Simulation summary

- NaLiAu2Se2 (space group P4mm): DFT-PBEsol (remark: without LO-TO splitting) top optical phonon 200 cm⁻¹
- Ni2Cu3Co3 (space group P-6m2): EAM (force field) lowest optical phonon at the zone centre (negative if imaginary) -72.37 cm⁻¹
- Sr2RhO2S2 (space group Imm2), ε_[001] = -1.5%, uniaxial: DFT-PBE density of states within about 0.2 eV of the Fermi level 0.477 states/eV per atom, spin polarisation near the Fermi level -54.06 %, largest spin moment on one atom 0.382 μB, energy relative to the unstrained cell 1.919 meV/atom, uniaxial stress, positive in tension -2.060 GPa
- Mn5Se8 (space group C2/m): DFT-PBEsol (remark: doubtful) largest spin moment on one atom 2.660 μB
- BaSrHf2O6 (space group I-42m): DFT-PBE calculated smallest direct gap 4.008 eV
- ordered Si0.125Ge0.875 (space group Pmm2), +1% (001) biaxial strain: Tersoff (force field) energy relative to the unstrained cell 2.430 meV/atom, mean in-plane stress, positive in tension 1.722 GPa
- Na3Li3Cl4I2 (space group P2/m), -3% (100) biaxial strain: DFT-PBEsol lattice constant a 7.086 Å, lattice constant b 3.876 Å, lattice constant c 9.401 Å, density 3.122 g/cm³, mean distance to the nearest neighbour 2.698 Å, shortest distance from Cl to its first shell of neighbours 2.588 Å
- Na3TaS4 (space group I-43m): DFT-PBEsol volume 22 Å³ per atom
- TiSiO4 (space group P-6m2), ε_[1-100] = +2%, uniaxial: PET-OMAD-S (machine-learned potential) volume 21 Å³ per atom
- InB5N6 (space group Amm2): HSE06@PBE calculated smallest direct gap 2.179 eV
- FeAs2 (space group Pnnm): DFT-PBEsol density 7.743 g/cm³, mean distance to the nearest neighbour 2.328 Å, lattice constant a 5.251 Å, lattice constant b 5.912 Å, lattice constant c 2.841 Å, mean distance from the Fe site to its 6 nearest neighbours 2.345 Å [experiment: density = 7.4 g/cm³ (loellingite), a = 5.301, b = 5.986, c = 2.882 Å (diffraction, on the paper's own axes)]
- TiMoS4 (space group P2/m), fixed WMoS4 cell: DFT (LDA) density of states within about 0.2 eV of the Fermi level 0.504 states/eV per atom
- InGaAlP3 (space group P3m1): GW (G0W0 from LDA) calculated band gap 1.9 eV
- wurtzite GaN (space group P63mc): DFT-PBEsol energy of formation -0.6 eV per atom [experiment: formation enthalpy = -130 kJ/mol (a quantity whose measured values have been debated)]
- SrZrZn6Ge3 (space group P-6): PET-MAD-S 1.6 (machine-learned potential) energy of formation -0.3 eV per atom
- InGaNAs (space group P3m1): DFT-PBE energy of formation 0.2 eV per atom
- MnBiFe2O6 (space group R3), P = 3 GPa: DFT-PBE net moment 0.3 μB per atom
- cubic Laves phase NbCr2: PET-OMAD-S (machine-learned potential) volume 14 Å³ per atom [experiment: volume = 14.13 Å³/atom (diffraction)]
- Ba2ScTaO6 (space group P4/mmm), +0.5% (110) biaxial strain: DFT-PBE lattice constant a 4.143 Å, lattice constant c 8.465 Å, density 6.817 g/cm³, mean distance to the nearest neighbour 2.194 Å, shortest distance from O to its first shell of neighbours 1.968 Å, longest distance from O to its first shell of neighbours 2.072 Å
- MnFe2Ge (space group R-3m): DFT-r2SCAN density of states within about 0.4 eV of the Fermi level 0.854 states/eV per atom, spin polarisation near the Fermi level -27.12 %, largest spin moment on one atom 3.265 μB
- ordered Ba0.5Ca0.5Si2 (space group C2221), (010) in-plane biaxial strain of +2.25%, no out-of-plane cell relaxation: DFT-PBEsol density of states within about 0.4 eV of the Fermi level 0.246 states/eV per atom, energy relative to the unstrained cell 9.857 meV/atom, mean in-plane stress, positive in tension 2.951 GPa
- CuPtMn2 (space group F-43m): MACE-MPA-0 (machine-learned potential) (remark: not the ground state) lowest optical phonon at the zone centre (negative if imaginary) 140.8 cm⁻¹
- rhombohedral GeTe, ε_[0001] = +1.2%, uniaxial: HSE06@PBE (remark: doubtful: the step to a band edge, which was taken from another method's bands, may not hold here) calculated band gap 0.6 eV [experiment: unstrained GeTe (distorted rock salt, R3m): band gap = 0.6 eV]
- Ca2ZrSnO6 (space group P4/mmm): DFT-PBE volume 14 Å³ per atom
- Li4Au2SiSn (space group R3m): DFT-PBEsol volume 15 Å³ per atom
- GeSi6C7 (space group R3m): AM05 hole mass (harmonic mean over directions) 0.615 m_e
- MgSn2TeO6 (space group Fm-3m), fixed MgPb2TeO6 cell: DFT-PBEsol calculated band gap 2.0 eV
- Li2PtF6 (space group P42/mnm), +1% (001) biaxial strain: DFT-PBEsol lowest optical phonon at the zone centre (negative if imaginary) 53.72 cm⁻¹, mean electronic relative permittivity 2.681, long-wavelength refractive index (mean over directions) 1.637, birefringence (extraordinary less ordinary index) 0.064 [experiment: unstrained Li2PtF6 (P42/mnm): refractive index = 1.566 (single crystal, least principal value)]
- CdInAlO4 (space group R3m), fixed MgInAlO4 cell: DFT-r2SCAN lowest optical phonon at the zone centre (negative if imaginary) 55.36 cm⁻¹
- TiSn2S3Se3 (space group P3m1), -0.8% (0001) biaxial strain: DFT (LDA) density of states within about 0.2 eV of the Fermi level 0.102 states/eV per atom
- WGePt (space group I4mm): PW91 calculated band gap 0.0 eV
- TiPdSi2 (space group P21/m), strained +2.4% in shear between [001] and [010]: DFT-PBEsol mean distance to the nearest neighbour 2.418 Å, shortest distance from Ti to its first shell of neighbours 2.554 Å, longest distance from Ti to its first shell of neighbours 2.736 Å